First-principles data

[r2SCAN+D3(BJ)] Hf3Te2 in I4/mmm: a-axis length = 3.682 angstrom, lattice constant c = 18.21 angstrom, crystallographic density Dx = 10.64 g cm⁻³, ⟨dNN⟩ = 2.937 angstrom, average layer spacing d_avg = 9.103 angstrom; vs observed: a = 3.684, c = 17.901 Å (cell quoted from ICSD entry 75936)